PBE+D3(BJ) predicts that In₂GaAlO₆ [#187] has an elastic-constant Debye temperature T_D of 523.0 K.

DFT-PBE predicts that InGaN₂ [#216] has a crystal density of 6.339 g/cm3, a mean nearest-neighbour (NN) spacing of 2.033 Å and a cell length a of 9.622 Å.

As measured, unstrained LaAlO3 (perovskite, R-3c) has a band gap of 5.6 eV. PBE0@PBE predicts that cubic LaAlO3 [Pm-3m] (+3% uniaxial strain along [110], other dimensions held) has a calculated E_g (direct) of 5.758 eV.

Measurements on YTaO4 (C2/c) find a band gap of 5.0 eV (transmittance). GW (G0W0 from PBEsol) gives YTaO₄ [#115] a calculated E_g (direct) of 4.347 eV.